{"compound": "BiTa3O9 (bismuth tantalum oxide)", "space_group": "P2_1/m, monoclinic", "method": "a fit to the RPA's screening (on r2SCAN's bands)", "screening parameter [Å⁻¹]": 1.36}
{"compound": "PrAsTe", "space_group": "Pnma, orthorhombic", "method": "DFT (r2SCAN)", "calculated density [g cm⁻³]": 6.79, "formation energy with respect to competing phases [meV per atom]": -57}
{"compound": "intermetallic YAgBi2 (102) surface", "space_group": "P4/nmm, tetragonal", "method": "r2SCAN+rVV10", "workfunction [eV]": 4.11}
{"compound": "orthorhombic strontium cerium oxide", "method": "DFT (r2SCAN)", "formation energy [eV/atom]": -3.43, "measured": "formation enthalpy = -1687 kJ/mol (298.15 K, solution calorimetry in HCl + KI)"}
{"compound": "NaB6", "space_group": "Pm-3m", "system": "(100) surface", "method": "DFT-PBEsol", "workfunction [eV]": 2.79}
{"compound": "V6Si5 (vanadium silicide)", "space_group": "Ibam, orthorhombic", "system": "(001)-oriented surface", "method": "DFT-PBEsol", "γ_surf [J/m^2]": 2.47}
{"compound": "Ca2PtIrO6 (calcium platinum iridium oxide)", "space_group": "C2/m, monoclinic", "method": "DFT (r2SCAN)", "magnetic moment [μB/atom]": 0.00}
{"compound": "SrAgHg", "space_group": "Pnma", "method": "DFT (r2SCAN)", "magnetic moment [μB/atom]": 0.00}